First-principles data

* rock-salt NaBr [#225]: BLYP heat of formation -1.68 eV/atom [experimental value: formation enthalpy = -359.9 kJ/mol (298 K, thermochemical tables)]
* C15 YIr2 [Fd-3m]: r²SCAN cohesive energy per atom 6.98 eV/atom
* Pt5Se4 [P21/c]: PBE+D3 heat of formation -0.29 eV/atom [experimental value: formation enthalpy = -241.67 kJ/mol]
* U3Si [I4/mcm]: OFR2 volume 18.6 Å³ per atom [experimental value: volume = 19.77 Å³/atom (diffraction)]
* spinel Sn3N4 [Fd-3m]: optB88-vdW volume 13.6 Å³ per atom
* KAg11V4O16 [Pbca]: PBEsol lattice constant a 10.301 angstrom, unit cell dimension b 16.491 angstrom, c-axis length 10.496 angstrom
* tetragonal ZnF₂: MS2 polycrystalline shear modulus G 37.9 GPa, polycrystalline Young's modulus E 102 GPa, orientation-averaged Poisson's ratio 0.352, c11 134 GPa, c12 96.1 GPa, c13 98.0 GPa [experimental value: shear modulus = 39.4 GPa, Poisson's ratio = 0.341 (rutile, 298 K, Hill average of single-crystal constants, ultrasonic pulse), C11 = 125.5 GPa, C12 = 91.8 GPa, C13 = 83 GPa]
* AlB2-type TiB₂: PBE0 polycrystalline shear modulus G 280 GPa, polycrystalline Young's modulus E 627 GPa, orientation-averaged Poisson's ratio 0.121, c11 704 GPa, c12 79.5 GPa, c13 110 GPa [experimental value: shear modulus = 263 GPa, Young's modulus = 551 GPa (298 K), Poisson's ratio = 0.11 (ceramic, hot pressed), C11 = 690 GPa (single crystal), C12 = 49 GPa (by resonant ultrasound spectroscopy, on a single crystal), C13 = 93 GPa (single crystal, dynamic resonance)]
* K₂Mg(CO₃)₂ [#166]: revPBE polycrystalline shear modulus G 22.5 GPa, polycrystalline Young's modulus E 55.7 GPa, orientation-averaged Poisson's ratio 0.237, c11 121 GPa, c12 41.7 GPa, c13 10.1 GPa
* BiCuOSe [P4/nmm]: LAK polycrystalline shear modulus G 23.9 GPa, polycrystalline Young's modulus E 64.4 GPa, orientation-averaged Poisson's ratio 0.350, c11 135 GPa, c12 55.3 GPa, c13 46.9 GPa [experimental value: Young's modulus = 78.8 GPa (powder, 300 K), Poisson's ratio = 0.25 (298 K)]
* CaWO₄ [#88]: BLYP longitudinal sound velocity 4.40 km/s, transverse sound velocity 2.34 km/s, Debye temperature (ΘD) 322 K [experimental value: longitudinal speed of sound = 4.553 km/s (tetragonal, 295 K, Hill average of single-crystal elastic constants), transverse speed of sound = 2.472 km/s (tetragonal, 293 K, Hill average of measured adiabatic single-crystal elastic constants), Debye temperature = 246.5 K (from elastic constants extrapolated to 0 K, counting 2 ions (Ca, WO4) per formula unit)]
* baryte (BaSO₄): r²SCANh c33 112 GPa, c44 7.2 GPa, c66 25.4 GPa
* empressite (AgTe): r²SCAN+rVV10 lattice constant a 19.889 angstrom, unit cell dimension b 8.942 angstrom, c-axis length 4.656 angstrom [experimental value: a = 20.1, b = 8.882, c = 4.614 Å (diffraction, on the paper's own axes)]
* Mn3Al2Si3O12 [Ia-3d]: MS2 (remark: in its own antiferromagnetic order) magnetic moment per atom 0.00 μ_B/atom
* Cr2GaC [P63/mmc]: r²SCAN c33 282 GPa, c44 100 GPa, c66 85.2 GPa
* MnPSe3 [R-3]: revPBE (remark: it relaxed far from the starting structure) μ_spin(Mn) 4.29 μ_B [experimental value: ordered moment = 4.74 μB (for Mn, 4.2 K, neutron powder diffraction)]
* 2-MnP₄: r²SCAN heat of formation -0.35 eV/atom
* MnSO4 [Cmcm]: B3LYP heat of formation -1.70 eV/atom [experimental value: formation enthalpy = -1065.3 kJ/mol (298 K)]
* chalcopyrite CuAlSe2 [I-42d]: HSEsol lattice constant a 5.569 angstrom, c-axis length 10.968 angstrom [experimental value: a = 5.61, c = 10.92 Å (chalcopyrite, 298 K)]
* PtTe [#166]: r²SCAN heat of formation -0.39 eV/atom
* MnSiO3 [P21/c]: HSEsol (remark: in its own antiferromagnetic order) magnetic moment per atom 0.00 μ_B/atom
* Bi₇O₅F₁₁ [#5]: r²SCAN+rVV10 volume 14.6 Å³ per atom [experimental value: volume = 14.85 Å³/atom (293 K, diffraction)]
* SmPd₂Al₃ [#191]: BEEF-vdW heat of formation -0.82 eV/atom
* chalcopyrite CuInSe₂ [#122]: BEEF-vdW volume 26.2 Å³ per atom [experimental value: volume = 24.29 Å³/atom (diffraction)]
* delafossite CuGaO2 [R-3m]: revTPSS heat of formation -1.30 eV/atom
* chalcopyrite LiInTe₂ [#122]: optB86b-vdW lattice constant a 6.484 angstrom, c-axis length 12.700 angstrom [experimental value: a = 6.419, c = 12.486 Å (tetragonal)]
* Mg₁₀Si₃O₁₄(OH)₄ [#34]: PBE+D3 polycrystalline shear modulus G 93.5 GPa, polycrystalline Young's modulus E 231 GPa, orientation-averaged Poisson's ratio 0.234, c11 268 GPa, c12 67.5 GPa, c13 90.7 GPa [experimental value: Mg10Si3O14(OH)4 (superhydrous B, Pnnm): shear modulus = 96.99 GPa (Hill average of single-crystal elastic constants), Poisson's ratio = 0.24 (Hill average of single-crystal elastic constants)]
* α-MoO3 [Pnma]: HSE06 (remark: it relaxed far from the starting structure) highest Γ-point phonon frequency including LO-TO splitting 1103 cm^-1
* KYbW₂O₈ [#15]: PBE+D3 magnetic moment per atom 0.08 μ_B/atom
* zinc-blende InP [F-43m]: PBE0 lattice constant a 5.896 angstrom [experimental value: a = 5.87 Å (cubic, single crystal)]
* Mn2SiO4 [Pnma]: r²SCAN+rVV10 longitudinal sound velocity 6.95 km/s, transverse sound velocity 3.51 km/s, Debye temperature (ΘD) 518 K [experimental value: longitudinal speed of sound = 6.99 km/s (300 K, isotropic average, from elastic constants), transverse speed of sound = 3.634 km/s (300 K, isotropic average, from elastic constants), Debye temperature = 533 K (single crystal, from elastic constants, mean sound speed from measured single-crystal elastic constants)]
* AlN [#216]: revPBE (remark: without LO-TO splitting) maximum zone-center phonon frequency (no LO-TO splitting) 626 cm^-1 [experimental value: AlN (F-43m): highest zone-centre phonon = 646 cm⁻¹ (film, infrared spectroscopic ellipsometry)]